DFT results

S5 Se3 W4 (Pm), biaxial ε∥ = +1%, (001) plane
functional: PBE
theoretical energy band gap: 0.71 eV

InAlO3 (R3)
functional: SCAN
theoretical energy band gap: 2.99 eV

Al2 As1 Ga6 P7 (P3m1), biaxial ε∥ = +0.75%, (0001) plane
functional: HSE06@PBE
theoretical energy band gap: 1.99 eV

gamma-Li3VO4
functional: B3LYP
theoretical energy band gap: 5.79 eV
experiment: Li3VO4 (Pmn21): optical gap 3.87 eV (single crystal, UV-visible transmission edge)

rock-salt BaTe (Fm-3m)
functional: GW (G0W0@PBE)
theoretical energy band gap: 2.54 eV

L12 Pd3Fe, +2.4% equibiaxial strain in (001), other strain components zero
functional: PW91
theoretical energy band gap: 0.00 eV
experiment: unstrained Pd3Fe (Pm-3m): band gap 0 eV (a metal, no gap)

O9 Pb3 Ti2 Zr1 (Cmmm), at p = 4.5 GPa
functional: LDA+U
theoretical energy band gap: 2.41 eV

FeB4 (Pnnm)
functional: r2SCAN
theoretical energy band gap: 0.00 eV
experiment: band gap 0 eV (a metal, no gap)

Pb5SeTe4 (C2/m)
functional: LDA
theoretical energy band gap: 0.70 eV

Cl4 Hg1 Mg1 (P-4m2), at p = 2 GPa
functional: GW (G0W0@PBE)
theoretical energy band gap: 3.76 eV

Hf1 O8 Si3 (Fmm2)
functional: HSE06@PBE
theoretical energy band gap: 6.51 eV

O2 Sr1 (I4/mmm)
functional: HSE06@PBE
theoretical energy band gap: 4.82 eV

In2Ge2O7 (Fd-3m)
functional: HSE06@PBE
theoretical energy band gap: 3.08 eV
experiment: In2Ge2O7 (C2/m): band gap 4.43 eV

cubic CdF2, biaxial ε∥ = +0.8%, (111) plane
functional: HSE06@PBE
theoretical energy band gap: 4.90 eV
experiment: unstrained CdF2 (Fm-3m): band gap 7.8 eV (an indirect gap, at an unstated temperature)

gray selenium (Se), +3% strain along the [11-20] axis, no transverse cell relaxation
functional: LDA
theoretical energy band gap: 0.43 eV
experiment: unstrained Se (P3121): band gap 1.86 eV

Hg1 Pb2 S4 Zn1 (Cm)
functional: PBE0
theoretical energy band gap: 1.97 eV